Computed values

When InMg₂Y₃ (P4/mmm) (on the lattice of Y3Ag2In) is calculated with HSE, the density of states within about 0.2 eV of the Fermi level is 0.664 states/eV per atom.

When Ca4BiTe2Br (I4/mmm) (at 1.5 GPa) is calculated with PBEsol0 (remark: without LO-TO splitting), the top optical phonon is 198 cm-1.

When Zn2HfO4 (Imma) is calculated with GGA-PBEsol, the lowest optical phonon at the zone centre (negative if imaginary) is 44.26 cm⁻¹, the mean electronic relative permittivity is 4.510 and the long-wavelength refractive index (mean over directions) is 2.124.

We ran GGA-PBEsol on Al₆Mg₂CaC₆ (P3̄1m) and found that its longitudinal speed of sound in a polycrystal is 9.486 km/s, its transverse speed of sound in a polycrystal is 5.811 km/s and its elastic Debye temperature is 835.4 K.

We ran r2SCAN+SOC on Ru₂VZr (P4/mmm) and found that its volume is 15.3 Å³/atom.

When AlCoRuNi (Pmmm) is calculated with DFT-LDA, the net moment is 0.55 μB/atom.

When rock-salt cadmium oxide is calculated with r2SCAN+D3(BJ), the highest zone-centre vibration of the computed cell is 435.8 cm⁻¹.

When GaTi₂N (R3̄m) is calculated with GGA-PBEsol, the volume is 12.7 Å³/atom.

We ran HSE on Hf2InN (R-3m) and found that its lowest optical phonon at the zone centre (negative if imaginary) is 83.94 cm⁻¹.

We ran HSE on La₂MgGeO₆ (R3̄) (at 5 GPa) (remark: without LO-TO splitting) and found that its top optical phonon is 765 cm-1.

When Sc₂GeO (P6₃/mmc) is calculated with GGA-PBEsol (remark: without LO-TO splitting), the top optical phonon is 433 cm-1.

When OsSc₂Ca₃ (P4/mmm) is calculated with GGA-PBEsol, the volume is 27.4 Å³/atom.

We ran HSE on Cu₂Ba₂STeSe (Cm) (+2% biaxial strain in the (001) plane) and found that its calculated smallest direct gap is 1.841 eV, its energy relative to the unstrained cell is 4.026 meV/atom and its mean in-plane stress, positive in tension is 1.176 GPa.

When AlIrRuHf (F4̄3m) is calculated with r²SCAN, the lowest optical phonon at the zone centre (negative if imaginary) is 175.4 cm⁻¹.

When RhCu4 (I4/m) is calculated with OFR2, the density of states within about 0.4 eV of the Fermi level is 0.640 states/eV per atom.

When Cu2GeTe3 (Imm2) (-1.5% uniaxial strain along [001]) is calculated with r²SCAN, the volume is 26.7 Å³/atom.

We ran HSE on CdTaHf (P4/nmm) (on the lattice of HfTaAg) and found that its calculated band gap is 0.00 eV.

We ran rev-vdW-DF2 on berndtite (tin disulfide) (P3̄m1) and found that its lowest optical phonon at the zone centre (negative if imaginary) is 194.2 cm⁻¹, its mean lattice thermal conductivity at 300 K is 9.373 W/(m K), its lattice thermal conductivity across the c axis at 300 K is 12.85 W/(m K), its lattice thermal conductivity along the c axis at 300 K is 2.414 W/(m K) and its mean lattice thermal conductivity at 300 K with a single isotope of each element is 9.554 W/(m K). In experiments on SnS2 (P-3m1), the thermal conductivity is 3.45 W/(m K) (nanostructure, 16 nm, in the basal plane, 295 K, microfabricated thermoelectric measurement platform).

We ran r2SCAN+D3(BJ) on MgCaSr₂O₄ (I4̄m2) and found that its highest zone-centre vibration of the computed cell is 436.0 cm⁻¹.

When alpha-rubidium azide is calculated with HISS+SOC, the calculated smallest direct gap is 6.071 eV.

When calcium hafnate (C2/m) is calculated with GGA-PBEsol (remark: without LO-TO splitting), the top optical phonon is 677 cm-1.

We ran rVV10 on TiWSe₃Te (P3m1) and found that its energy of formation is -0.56 eV/atom.

When MnNi2CuN (P4/mmm) is calculated with MACE-MPA-0 (machine-learned potential) (remark: not the ground state), the volume is 10.9 Å³/atom.

When VZrI₆ (P3̄1m) is calculated with r²SCAN (remark: not the ground state), the net moment is 0.38 μB/atom.

When Ga5SbAs4 (I-4m2) is calculated with AM05 (remark: doubtful: the gap is so narrow that the bands may be crossed or inverted), the calculated smallest direct gap is 0.132 eV.

We ran r²SCAN on Hf2TaTiN2 (Amm2) and found that its volume is 14.1 Å³/atom.

We ran HSE on Nb4V2C3 (P31m) and found that its bulk modulus is 245 GPa.

We ran mBEEF on Cu3Au-type Ir₃Sc and found that its density of states within about 0.2 eV of the Fermi level is 0.991 states/eV per atom and its mean Fermi velocity is 4.098 10⁵ m/s.

We ran MACE-MPA-0 (machine-learned potential) on Ag₃PS₂Te₂ (C2) (remark: doubtful: it relaxed to a cell whose proportions differ from the given one's by over 8%) and found that its energy of formation is -0.09 eV/atom.

When FeB-type hafnium monosilicide (+3.38% shear strain between [010] and [100]) is calculated with optPBE-vdW, the density of states within about 0.2 eV of the Fermi level is 0.230 states/eV per atom, the energy relative to the unstrained cell is 8.631 meV/atom and the shear stress is 4.727 GPa.

When Ni₂Ge₃O₈ (C2/m) is calculated with HSE, the mean distance from Ni to its 5 nearest neighbours is 2.046 Å.

When MgCd3Zn3Te7 (R3m) is calculated with GGA-PBEsol, the bulk modulus is 43 GPa.